According to DFT-HSE06, NbFeSb (P63mc) has a calculated band gap of 0.43 eV. When NbFeSb (F-43m) is measured, the band gap is 0.41 eV (room-temperature FTIR reflectance).

At the DFT-PBEsol level, Al5InP3Sb3 (P3m1, no. 156) ((0001) biaxial strain, ε = -0.8%) shows a calculated band gap of 0.00 eV.

At the B3LYP level, HoNaRbKF6 (P42/mmc, no. 131) shows a calculated band gap of 6.65 eV.

According to DFT-PBEsol, Rh3RuZr2Hf2 (Cm, no. 8) has a calculated band gap of 0.00 eV.

According to DFT (LDA), Ag3Al5 (Cm) (+1% biaxial strain in the (001) plane) has a calculated band gap of 0.00 eV.

At the DFT-r2SCAN level, BeCd3S4 (I-42m) shows a calculated band gap of 2.14 eV.

According to DFT-HSE06, Pb3Cl2Br4 (P-3m1, no. 164) has a calculated band gap of 3.45 eV.

According to DFT-HSE06, SnGaCuSe4 (I-4, no. 82) ((001) biaxial strain, ε = +2%) has a calculated band gap of 1.62 eV. Measurements on unstrained SnGaCuSe4 (tetragonal) find a band gap of 1.42 eV.

According to DFT-HSE06, NaGaSTe (Ima2) (at 4.5 GPa) has a calculated band gap of 2.04 eV.

According to PBEsol+DMFT, karrooite (Ti2MgO5) ((010) biaxial strain, ε = +1.6%) has a calculated band gap of 4.07 eV. Experiment gives unstrained Ti2MgO5 (Cmcm) a band gap of 3.6 eV (298 K).

According to PBEsol+DMFT, Ti3HfC2N2 (R-3m, no. 166) has a calculated band gap of 0.00 eV.

According to DFT-PBEsol, Ta2NbN3 (P-6) (+0.75% biaxial strain in the (0001) plane) has a calculated band gap of 0.00 eV.

At the DFT-HSE06 level, H8N2ClF (F-43m, no. 216) (under an applied pressure of 7.5 GPa) shows a calculated band gap of 8.14 eV.

According to r2SCAN0, GeSiO4 (I41md, no. 109) ((001) biaxial strain, ε = +3%) has a calculated band gap of 6.22 eV.

According to r2SCAN+SOC, Pt2ZnAl2 (P-3m1) (at 8 GPa) has a calculated band gap of 0.00 eV.

At the DFT-HSE06 level, CdPb2Sn3Te5Se (Cm) shows a calculated band gap of 0.31 eV.

At the DFT-HSE06 level, Mg3Pt2 (P-3m1, no. 164) shows a calculated band gap of 0.00 eV.

At the N12-SX level, Bi2SSeTe (Pm) shows a calculated band gap of 0.87 eV.

At the HSE06+D3 level, LaH2Br (R-3m, no. 166) shows a calculated band gap of 3.19 eV.

According to HSE06+D3, Kr (P63/mmc, no. 194) has a calculated band gap of 8.65 eV. In the lab, Kr (solid, Fm-3m) shows a band gap of 11.7 eV (from Wannier series limit, n=2 and 3 lines, optical exciton series).

According to r2SCAN+D3(BJ), C2H8MgN2O4Se2 (P21/c, no. 14) (under an applied pressure of 8 GPa) has a calculated band gap of 3.67 eV.

According to AM05, Pt7Ta (I4/mmm, no. 139) has a calculated band gap of 0.00 eV.

According to DFT-PBEsol, chalcopyrite MgSiN2 (I-42d, no. 122) ((001) biaxial strain, ε = +1.2%) has a calculated band gap of 3.42 eV. In the lab, unstrained MgSiN2 (Pna21) shows a band gap of 5.6 eV (X-ray emission and absorption).

At the r2SCAN+D4 level, AuNa2K3O2Te (P-4m2, no. 115) (+2% (001) biaxial strain, out-of-plane dimension fixed) shows a calculated band gap of 1.77 eV.